DFT results

| Compound | Space group | System | Theory | Remark | Result | lab value |
|---|---|---|---|---|---|---|
| SnPbGe4 | No. 44 | +6.75% [010]/[100] shear strain | r2SCAN+SOC | - | N(E) within ~0.2 eV of EF 0.132 states/eV per atom | - |
| ZrTiSi2 | No. 38 | - | r2SCAN+rVV10 | - | volume per atom 16.2 Å³ per atom | - |
| MgZn3Se2Te2 | No. 156 | P = 8 GPa | PBEsol | - | volume per atom 23.3 Å³ per atom | - |
| TlHSe | Pm | - | rev-vdW-DF2 | - | ΔHf -0.15 eV atom⁻¹ | - |
| In5GaAs2Sb4 | No. 5 | +3% isotropic strain within the (001) plane | SOGGA | - | volume per atom 32.0 Å³ per atom | - |
| Mg2CdZn3S6 | P3m1 | - | HLE17 | - | me* 0.27 m₀ | - |
| ScHfTi2O4 | No. 10 | - | SevenNet-l3i5 (machine-learned potential) | - | ΔHf -2.45 eV atom⁻¹ | - |
| Ta3GaB3 | No. 44 | - | PBEsol | - | ΔHf -0.48 eV atom⁻¹ | - |
| cobalt monoboride (CoB) | No. 194 | - | r2SCAN | - | resistivity ρ at 300 K 6.4 uOhm cm | CoB (Pnma): resistivity 76 μΩ cm (298 K) |
| MgCd3S4 | No. 215 | - | r2SCAN | - | a 5.822 angstrom; density ρ 4.121 g cm⁻³; average nearest-neighbor distance 2.489 angstrom; average bond length from S to its 4 closest atoms 2.522 angstrom | - |
| BiSbSSe2 | C2/m | - | HSE06+D3(BJ) | - | computed energy band gap 0.18 eV | - |
| Mo3B2 | P4/mbm | - | r2SCAN | - | resistivity ρ at 300 K 21.4 uOhm cm | - |
| CaMgAgY | No. 216 | - | HSE06 | - | volume per atom 26.8 Å³ per atom | - |
| Cs3SO4F | No. 215 | - | mBJ | - | computed lowest direct band-gap energy E_dir 7.537 eV | - |
| RbCaSbBr6 | P312 | - | r2SCAN | - | volume per atom 39.5 Å³ per atom | - |
| ScIrGa2 | No. 63 | P = 4.5 GPa | HISS | - | volume per atom 16.1 Å³ per atom | - |
| Na2TaBiO6 | R3 | +0.8% biaxial strain in the (0001) plane | TASK | - | computed energy band gap 1.87 eV | - |
| HgMg3Se3Te | No. 156 | - | HSE06 | - | min. optical phonon freq. at Γ (imag. as negative) 26.12 1/cm | - |
| La2TaNb3Rh4 | No. 21 | - | r2SCAN | - | min. optical phonon freq. at Γ (imag. as negative) 73.06 1/cm | - |
| Cu2IrAg | No. 47 | - | rSCAN | - | N(E) within ~0.2 eV of EF 0.824 states/eV per atom; average vF 3.831 10⁵ m/s | - |
| YScIn2N4 | Pmm2 | - | MS1 | - | me* 0.21 m₀ | - |
| Cu2GaAlO2Se2 | C2 | - | PBEsol | - | volume per atom 15.7 Å³ per atom | - |
| MgSiO3 post-perovskite | Cmcm | +3.38% shear strain between [010] and [100] | PET-OMat-S (machine-learned potential) | without LO-TO splitting | highest Γ-point phonon frequency 787 1/cm | unstrained MgSiO3 (R-3): highest zone-centre phonon 802 cm⁻¹ (powder, 293 K, Raman spectroscopy) |
| ScRh2NiB | No. 123 | (110) in-plane biaxial strain of +3%, no out-of-plane cell relaxation | HSE06 | - | computed energy band gap 0.00 eV | - |
| Cs3LaY2S6 | No. 8 | - | PET-OMat-S (machine-learned potential) | - | min. optical phonon freq. at Γ (imag. as negative) 53.00 1/cm | - |
| NbMo7 | No. 229 | - | r2SCAN | - | density ρ 9.988 g cm⁻³; average nearest-neighbor distance 2.743 angstrom; a 6.335 angstrom; average of the 8 shortest interatomic distances from the Nb site 2.743 angstrom | - |
| AcAg2BSeS3 | No. 1 | - | HSE06 | doubtful | computed energy band gap 1.43 eV | - |
| Ir5LiAl4 | No. 123 | - | PET-MAD-S 1.6 (machine-learned potential) | - | elastic stiffness coefficient c44 115.7 GPa; isotropic Poisson ratio (VRH) 0.248; polycrystalline longitudinal sound velocity 5.131 km/s; isotropic aggregate VS 2.971 km/s; elastic Debye temperature θD 415.6 K | - |
| MgPd2Sn | No. 225 | - | SCAN | - | N(E) within ~0.2 eV of EF 0.338 states/eV per atom; average vF 10.15 10⁵ m/s | - |
| WMoRhPt | No. 47 | - | PET-OMAD-S (machine-learned potential) | - | volume per atom 14.6 Å³ per atom | - |
| FeGa | Pm-3m | - | PET-OMat-S (machine-learned potential) | - | volume per atom 12.1 Å³ per atom | FeGa (R-3m): volume 13.33 Å³/atom (diffraction) |
| Cu2GaBS4 | No. 82 | +4.5% [100] uniaxial strain, lateral dimensions fixed | LC-ωPBE | - | computed energy band gap 7.81 eV | - |